Compound	Space group	Case	Method	Remark	Result	observed
orthorhombic Ba₄AsCl₅	Immm	-	N12	-	theoretical smallest direct gap 1.620 eV	-
tetragonal Ge₂ClF₅	I4mm	-	HSE06 hybrid DFT	-	theoretical smallest direct gap 5.159 eV; hole mass (harmonic mean over directions) 1.050 m_e	-
tetragonal K₂PBr₅	I4mm	in the K₂PCl₅ lattice	HSE06 hybrid DFT	-	theoretical smallest direct gap 3.309 eV	-
triclinic AgAuN₄Te₂	P1̄	-0.75% axial strain in the [010] direction	DFT (PBEsol)	-	theoretical smallest direct gap 0.904 eV	-
wurtzite boron nitride	-	+2.4% axial strain in the [11̄00] direction	DFT (PBEsol)	-	theoretical smallest direct gap 7.688 eV	BN (hexagonal (layered), P63/mmc): smallest direct gap 6.42 eV (film, 300 K, photocurrent excitation spectroscopy)
rhombohedral ZnHOF	R3m	initial space group R3m	evGW0@r²SCAN	-	theoretical smallest direct gap 6.610 eV	-
arsenopyrite (iron sulfarsenide)	-	P = 4.5 GPa	AM05	doubtful: the k-points may have missed a band edge, or a crossing of bands	theoretical smallest direct gap 0.902 eV	FeAsS (P21/c) at ambient pressure: band gap 0.78 eV
trigonal GeBi₄Te₇	P3̄m1	+1.5% shear deformation between [11̄00] and [0001]	B3PW91	-	theoretical smallest direct gap 1.351 eV	unstrained GeBi4Te7 (P-3m1): band gap 0.21 eV (electrical resistivity)
aluminum arsenide	-	-	HSE06 hybrid DFT	-	theoretical smallest direct gap 2.880 eV	smallest direct gap 3.0 eV (approximate)
tetragonal GaBP₂	P4̄m2	(110) plane strained biaxially by +1.2%	DFT (PBEsol)	doubtful: the gap is so narrow that the bands may be crossed or inverted	theoretical smallest direct gap 0.608 eV	-
TiOs2Sn	Fm-3m	on the lattice of TiOs2Ge	HISS	doubtful	theoretical smallest direct gap 1.946 eV	-
Ca2NF	I41/amd	-	HSE06 hybrid DFT	-	theoretical smallest direct gap 3.182 eV	-
monoclinic Ca₂BiSbO₆	C2/m	-	HLE17	-	theoretical smallest direct gap 3.175 eV	-
rhombohedral MgGa₂HfO₆	R3	-	WC	-	theoretical smallest direct gap 3.475 eV	-
trigonal InGa₂Al₃As₆	P3m1	(0001) plane strained biaxially by +3%	DD-r²SCANH	-	theoretical smallest direct gap 1.128 eV	-
BaAg2TiF8	P2/m	-	HSE06 hybrid DFT	-	theoretical smallest direct gap 3.811 eV	-
tetragonal AlBAs₂	P4̄m2	(100) plane strained biaxially by -2%	r2SCAN meta-GGA	-	theoretical smallest direct gap 0.505 eV	-
Rb3RhH6	Fm-3m	-2.4% uniaxial strain along [110]	HISS+SOC	-	theoretical smallest direct gap 5.152 eV	-
rhombohedral thorium nitride fluoride	R3̄m	(0001)-plane biaxial strain: +2.25%, cell clamped out of plane	HSE06 hybrid DFT	-	theoretical smallest direct gap 3.297 eV; energy relative to the unstrained cell 16.57 meV/atom; mean in-plane stress, positive in tension 7.111 GPa	unstrained ThNF (R-3m): band gap 3.0 eV (approximate experimental value)
tetragonal NaBaAgGeSe₄	I4̄	-	TM	-	theoretical smallest direct gap 1.264 eV	-
trigonal Mg₂Zn₄S₃Te₃	P3m1	in the Cd₂Zn₄S₃Te₃ lattice	PBEsol0	-	theoretical smallest direct gap 1.894 eV	-
InAlS2	Cc	on the lattice of InAlSe2	DFT (PBEsol)	-	theoretical smallest direct gap 1.772 eV	-
tetragonal AgCuHgSnTe₄	I4̄	P = 6 GPa	HSE06 hybrid DFT	-	theoretical smallest direct gap 0.522 eV	-
trigonal BaCa₂P₂	P3̄m1	+3% strain along [112̄0], no Poisson relaxation	DFT-LDA	-	theoretical smallest direct gap 1.331 eV	-